DFT results

* CsRb2RhO4 in I-4m2: WC magnetic moment per atom 0.25 μB per atom
* Ba2MgHgAs4 in I-4m2: DFT-r2SCAN D_calc 6.148 g/cm^3, mean distance to the closest neighbouring atom 2.956 Å, unit cell dimension a 4.248 Å, lattice parameter c 23.93 Å, average of the 8 shortest interatomic distances from the Hg site 2.866 Å
* Cu2CoSnS4 in Fmm2: DFT (LDA) largest local magnetic moment (spin contribution) 1.690 Bohr magnetons
* C8H4N2S2 in P21/c: r²SCAN+D3(BJ) theoretical minimum vertical band gap 3.097 eV
* Pb6SSeTe4 in Cm, -3% biaxial strain in the (100) plane, other dimensions held: DFT-PBEsol energy relative to the unstrained structure 26.53 meV atom⁻¹, average in-plane normal stress (+ tensile, − compressive) -4.917 GPa
* GeP2O6F2 in P-3: r²SCAN+D3(BJ) E_f -2.41 eV/atom
* Y2Co5P2 in P4/mmm: DFT-PBEsol bulk elastic modulus 144 GPa
* Fe5Pt3 in I-4m2: DFT-r2SCAN D_calc 13.28 g/cm^3, mean distance to the closest neighbouring atom 2.609 Å, unit cell dimension a 3.806 Å, lattice parameter c 14.92 Å, average of the 12 shortest interatomic distances from the Fe site 2.666 Å
* HfSiC2 in R3m, +1.5% [0001] uniaxial strain: DFT-HSE06 onset energy of strong light absorption (abs. coeff. 10/μm) 2.348 eV, optical reflectivity at a wavelength of 589 nm 31.18 %, refractive index n (λ = 589 nm) 3.512, optical constant k at λ = 589 nm 0.229, refractive index n (λ = 193 nm) 2.366, optical constant k at λ = 193 nm 1.655
* Ge in C2/m: Tersoff (force field) mean atomic volume 24.0 Å³ per atom; vs observed: Ge (Fd-3m): volume 22.64 Å³/atom (298 K, diffraction)
* Cs5AuAsP in R-3m, R-3m ordering, 100% unlike pairs: DFT-r2SCAN hole effective mass (harmonic mean over directions) 0.768 m_e, total-energy difference E − E(ordered R3m) -0.010 meV atom⁻¹
* Pt2NiSn in P4/mmm: DFT-HSE06 (remark: without LO-TO splitting) ω_max(Γ) 199 1/cm